Crystal  Symmetry  System  Method  Result  experimental value
rhombohedral PtHgF6  R-3  on the lattice of NiHgF6  DFT-r2SCAN  average distance from each atom to its closest neighbor 1.980 Å; average distance from the Pt site to its 6 nearest neighbors 1.937 Å  -
monoclinic C6H14N4O6  P2_1/c  +1.5% biaxial strain in the (100) plane  PET-MAD-S 1.6+D3(BJ) (machine-learned potential)  volume 8.6 Å^3/atom  unstrained C6H14N4O6 (P21/c): volume 9.32 Å³/atom (200 K, diffraction)
orthorhombic BaCuSO  Pmmm  +1.5% uniaxial strain along [001]  MACE-MPA-0 (machine-learned potential)  volume 20.7 Å^3/atom  -
cubic ZnScPdNi  F-43m  -  DFT-r2SCAN  density of states within about 0.2 eV of the Fermi energy 0.637 states/eV per atom; average electron speed at the Fermi level 5.268 10⁵ m/s  -